{"compound": "half-Heusler PdTiGe", "method": "r2SCAN", "atomic volume [Å³ per atom]": 17.3, "expt.": "PdTiGe (P-62m): volume 15.52 Å³/atom (293 K, diffraction)"}